GFN1-xTB (tight binding) gives Ga4Al3PAs6 (space group R3m) (at 3 GPa) a cell volume per atom of 22 Å³/atom.
SevenNet-l3i5+D3(BJ) (machine-learned potential) predicts that tetragonal CdHgSe2 (space group P-4m2) has a cell volume per atom of 29 Å³/atom.
PW91 gives monoclinic TaNbCN (space group Pm) a cell volume per atom of 11 Å³/atom.
TPSS gives trigonal Pb2SSe (space group P3m1) a cell volume per atom of 35 Å³/atom.
PBEsol gives InSb (space group P4/mmm) (started as P4/mmm) a cell volume per atom of 27 Å³/atom. When InSb (F-43m) is measured, the volume is 33.98 Å³/atom (diffraction).
PBE+D3(BJ) predicts that monoclinic CrVS4 (space group P2/m) (-1% equibiaxial strain in (001)) has a cell volume per atom of 16 Å³/atom.
GFN1-xTB (tight binding) predicts that monoclinic In6P5As (space group Pm) (+2% equibiaxial strain in (001)) has a cell volume per atom of 27 Å³/atom.
PET-MAD-S 1.6 (machine-learned potential) gives trigonal Ca2AsF (space group P-3m1) a cell volume per atom of 24 Å³/atom.
PBEsol gives cubic KEuHfWO6 (space group F-43m) a cell volume per atom of 13 Å³/atom.
CHGNet 0.3.0 (machine-learned potential) gives monoclinic Hf3Nb2Cr3N8 (space group Pm) (+3% equibiaxial strain in (100)) a cell volume per atom of 11 Å³/atom.
PBEsol gives tetragonal Fe3Cu5 (space group P4mm) a cell volume per atom of 11 Å³/atom.
PET-OMAD-S (machine-learned potential) predicts that rhombohedral Hf2Zr3N5 (space group R-3m) (uniaxially strained by -0.5% along [010]) has a cell volume per atom of 12 Å³/atom.